DFT results

According to an optimally tuned hybrid (PBE-based), CuBC4N4 (P-43m) has a tuned amount of Fock exchange in the short range of 24.9 % and a position variance ⟨r²⟩ − ⟨r⟩² of the tuning Wannier function of 1.68 Å². According to r2SCAN, averaged at 300 K, over all directions, SiPN3 (P21) has an avg. m_h* of 1.86 m_e. According to DFT-r2SCAN, rhombohedral ordered GeTe₀.₅Se₀.₅(10-14) surface (R-3m) has a surface energy γ of 0.14 J/m^2. In experiments on BaNb2O6 (C2221), the band gap is 3.77 eV (powder, diffuse reflectance). According to r2SCANh, orthorhombic BaNb₂O₆ (C222₁) has a calculated bandgap of 4.33 eV.